Simulation summary

Experimentally, Zn2Te3O8 (C2/c) has a volume of 14.82 Å³/atom (diffraction).
Task: estimate the hybrid DFT (HSE06) result for Zn2Te3O8 [C2/c].
Answer: volume 15.2 Å³ per atom